Calculated properties

PBEsol gives ordered ScTe<sub>1.75</sub>Se<sub>0.25</sub> [P1, #1] a computed energy gap of 0.00 eV.
mBJ predicts that Cd1 Cl6 Cs2 Ge1 [Fm-3m, #225] has a m<sub>e</sub>* of 0.38 m_e.
r2SCAN gives Al1 V1 Zn2 [C2/m, #12] a unit-cell parameter a of 5.334 angstrom, a b lattice parameter of 5.332 angstrom, a cell length c of 3.860 angstrom, a crystallographic density D<sub>x</sub> of 6.312 g/cm^3, an avg. NN distance r<sub>NN</sub> of 2.666 angstrom and an average distance d<sub>avg</sub> from Al to the 12 nearest atoms of 2.688 angstrom.
r2SCAN predicts that As1 Cu1 Na2 [Cmcm, #63] (uniaxial [001] strain of +2%) has a mean atomic volume of 20.9 Å3/atom.
MACE-MPA-0 (machine-learned potential) gives orthorhombic RuB<sub>2</sub> (+1% equibiaxial strain in (100)) (remark: without LO-TO splitting) a top zone-centre optical mode of 666 cm^-1.
r2SCAN gives Cr1 In2 N3 [C2/m, #12] an enthalpy of formation of -0.09 eV atom⁻¹.
LDA predicts that Al1 Bi1 S2 [P2/c, #13] has a N(E) within ~0.2 eV of E<sub>F</sub> of 0.125 states/eV per atom.
LDA (VWN) predicts that Hf2 Ru1 Ti2 [R-3m, #166] (at the lattice parameters of Ti<sub>2</sub>Nb<sub>2</sub>Ru) has a N(E) within ~0.2 eV of E<sub>F</sub> of 0.956 states/eV per atom.
PET-OMAD-S (machine-learned potential) predicts that Pt1 Ti2 [I4/mmm, #139] has a C<sub>44</sub> of 99.13 GPa, a Voigt-Reuss-Hill Poisson ratio ν<sub>VRH</sub> of 0.299, a speed of sound (longitudinal, polycrystalline) of 4.923 km s⁻¹, a polycrystalline transverse sound velocity of 2.634 km s⁻¹ and a Debye temperature (elastic) of 352.0 K.
r2SCAN gives Cl6 Na2 Pb1 Sn1 [R3, #146] an enthalpy of formation of -1.58 eV atom⁻¹.
PET-OMAD-S (machine-learned potential) predicts that ordered AlAs<sub>0.5</sub>Sb<sub>0.5</sub> [P3m1, #156] has a G<sub>Hill</sub> of 29.39 GPa, a polycrystalline Young's modulus (Hill) of 75.25 GPa, a C<sub>11</sub> of 97.01 GPa, a C<sub>12</sub> of 40.05 GPa, a C<sub>13</sub> of 31.17 GPa and a C<sub>33</sub> of 115.1 GPa.
HSE06 gives AgHg2GaS4 [I-42m] (+1% biaxial strain in the (001) plane) a strain perpendicular to the (001) plane of -1.456 %.
LDA gives Ge1 Nb1 Ni1 [F-43m, #216] (at the lattice parameters of NbNiSn) a net magnetization of 0.00 μ_B/atom.
Hartree-Fock gives Al1 Ba2 Nb1 O6 [Fm-3m, #225] a Debye temperature (elastic) of 552.5 K.
r2SCAN gives Cd1 O3 Zn2 [Cmc2<sub>1</sub>, #36] a crystallographic density D<sub>x</sub> of 6.152 g/cm^3, an avg. NN distance r<sub>NN</sub> of 2.005 angstrom, a unit-cell parameter a of 10.12 angstrom, a b lattice parameter of 5.832 angstrom, a cell length c of 5.327 angstrom and an average distance d<sub>avg</sub> from Zn to the 4 nearest atoms of 1.971 angstrom.
PBEsol predicts that Ta3 Zr5 [P4/mmm, #123] has a N(E) within ~0.2 eV of E<sub>F</sub> of 1.657 states/eV per atom.
PBEsol gives AuPd2Sn [P4/mmm] a crystallographic density D<sub>x</sub> of 13.35 g/cm^3, an avg. NN distance r<sub>NN</sub> of 2.827 angstrom, a unit-cell parameter a of 4.121 angstrom, a cell length c of 3.872 angstrom and a Pd-site bond length averaged over the 12 nearest neighbours of 2.856 angstrom.
PBEsol gives Cd1 Ge2 O5 [C2/c, #15] a m<sub>e</sub>* of 0.24 m_e.
MACE-MPA-0 (machine-learned potential) gives Bi1 Na1 S2 [R-3m, #166] (at the lattice parameters of NaDyS<sub>2</sub>) (remark: without LO-TO splitting) a top zone-centre optical mode of 262 cm^-1.
PET-OMAD-S (machine-learned potential) gives Nb1 O4 Sc1 [I4<sub>1</sub>/a, #88] a lowest zone-center optical phonon frequency (negative if imaginary) of 102.9 cm^-1.
PET-MAD-S 1.6 (machine-learned potential) gives cubic perovskite RbZnF<sub>3</sub> a mean atomic volume of 13.8 Å3/atom. As measured, RbZnF3 (P63/mmc) has a volume of 14.50 Å³/atom (diffraction).
r2SCAN gives Al2 Cd1 Zn4 [C2/m, #12] (remark: without LO-TO splitting) a top zone-centre optical mode of 432 cm^-1.
HSE06 gives Ta2 Zr3 [Fmmm, #69] a mean atomic volume of 20.9 Å3/atom.
PBEsol predicts that La1 Os1 Sc1 [P4/nmm, #129] has a mean atomic volume of 22.5 Å3/atom.
r2SCAN gives Ga4 In2 P1 Sb5 [Cm, #8] a ΔH<sub>mix</sub> relative to InGa<sub>2</sub>P<sub>3</sub> (Cmc21) and InGa<sub>2</sub>Sb<sub>3</sub> (Cmc21) of 31.76 meV/atom.
HSE06 gives ordered Ge<sub>0.25</sub>Sn<sub>0.125</sub>Si<sub>0.625</sub> [Cm, #8] an enthalpy of formation of 0.17 eV atom⁻¹.
r2SCAN+D3(BJ)-ATM predicts that Ag1 F6 Na1 Ti1 [P312, #149] has a lowest zone-center optical phonon frequency (negative if imaginary) of -46.79 cm^-1, an orientationally averaged electronic relative permittivity ε<sub>r</sub>,∞ of 2.362, a long-wavelength refractive index n<sub>∞</sub> averaged over polarisation directions of 1.537 and a birefringence n<sub>∥</sub> − n<sub>⊥</sub> relative to the optic axis of -0.095.
HSE06 predicts that In2 Mg1 Se4 [P-42m, #111] has a computed energy gap of 2.04 eV.
PET-OMat-S (machine-learned potential) gives B2 N1 P1 [P-4m2, #115] (+3% equibiaxial strain in (110)) an E(ε) − E(0) of 23.77 meV/atom and a direction-averaged in-plane stress σ<sub>ip</sub> (positive for tension) of 14.13 GPa.
HSE06 gives Br1 Fr2 I3 Tl2 [Pm, #6] an enthalpy of formation of -1.27 eV atom⁻¹.
r2SCAN predicts that Au1 Ti1 Zr2 [P4/mmm, #123] has a N(E) within ~0.2 eV of E<sub>F</sub> of 0.859 states/eV per atom, an average Fermi velocity of 2.625 10⁵ m/s, a direction-averaged Drude plasma frequency of 3.199 eV, an unscreened plasma energy in the basal plane of 3.486 eV, an unscreened plasma frequency along c of 2.531 eV and a directionally averaged resistivity–mean free path product of 16.69 10⁻¹⁶ Ω m².
PBEsol+SOC predicts that V2Ag3Au5 [Amm2] (remark: doubtful: the cells may be in different spin or electronic states, so their differences needn't come from the stated change) has a N(E) within ~0.4 eV of E<sub>F</sub> of 0.752 states/eV per atom.